First-principles data

scandium gold antimonide Sc3Au3Sb4 in I-43d
functional: r²SCAN
volume per atom: 22.4 Å³ per atom

skutterudite BaFe4Sb12
functional: r²SCAN
logarithmic volume derivative of the magnetic moment: 4.29
incompressibility K: 69.6 GPa
experimental value: bulk modulus 99 GPa (filled skutterudite, 300 K, high-pressure synchrotron powder XRD)

rubidium mercury actinium fluoride Rb2HgAcF8 in P-1
functional: HSE06
calculated Eg: 2.17 eV

Pd-Pt-Cu compound Pd2Pt5Cu in I4/mmm
functional: r²SCAN
N(EF) with SOC: 1.04 per eV per atom

Ba-Co-Sn compound Ba3Co2Sn7 in Cmmm
functional: r²SCAN
number of electrons in occupied 5p states per Sn atom: 3.0
normalized first moment of the occupied Sn 5p projected density of states about EF: -2.18 eV

lanthanum bismuth oxide LaBi5O9 in Cm
functional: r2SCAN+rVV10
electron effective mass m*: 1.20 mₑ

NpTeI in Pmmn
functional: r2SCAN+rVV10
nearest-neighbour bond length d(Np–I): 3.12 Å
nearest-neighbour bond length d(Np–Te): 3.13 Å

Ti-Ni-Zn compound Ti11Ni4Zn9 in Cmmm
functional: r²SCAN
formation enthalpy: -0.32 eV atom⁻¹

titanium chromium germanide Ti2CrGe6 in C222
functional: r²SCAN
nearest-neighbour bond length d(Cr–Ge): 2.63 Å
minimum Ge–Ge interatomic distance: 2.64 Å
nearest-neighbour bond length d(Ti–Ge): 2.64 Å

CrTi3Sb2(PO4)6 in P1, 121Sb Mössbauer spectrum
functional: r²SCAN
mean isomer shift δ with respect to InSb: -6.97 mm/s

LaPrO2Te in I4mm
functional: r2SCAN shifted to the HSE06 gap
no(589 nm): 2.71
index of refraction for c-polarized light (589 nm): 2.47

Ta-Fe-Ga compound Ta6FeGa2 in P-62m
functional: r²SCAN
absorption cross section per unit volume of a small sphere in water from 400 to 700 nm: 12 μm²/μm³
absorption cross section per unit volume of a small sphere in water from 700 to 1350 nm: 4.2 μm²/μm³

bismuth zinc chromium oxide BiZnCrO5 in P2_1/c
functional: r2SCAN+U shifted to the HSE06 gap
calculated absorption edge offset above Eg: 0.15 eV
direct optical absorption onset E_onset at 10 μm⁻¹: 2.20 eV
direct absorption coefficient at 589 nm: 0.37 per μm
limiting efficiency of a 0.5-micrometre-thick solar cell based on the direct absorption spectrum: 15.6 %

UO2Br2 in Pnma
functional: r²SCAN
b-axis hole mass mh,b: 0.60 mₑ
effective mass of holes in the a direction: 3.4 mₑ
c-axis hole effective mass: 3.5 mₑ

Pd3Ag4 in Immm
functional: r²SCAN
absorption cross section per unit volume of a small sphere in water from 400 to 700 nm: 22 μm²/μm³
absorption cross section per unit volume of a small sphere in water from 700 to 1350 nm: 5.9 μm²/μm³

chromium cobalt boride Cr3Co3B8 in Pmm2
functional: r²SCAN
theoretical density: 6.51 g/cc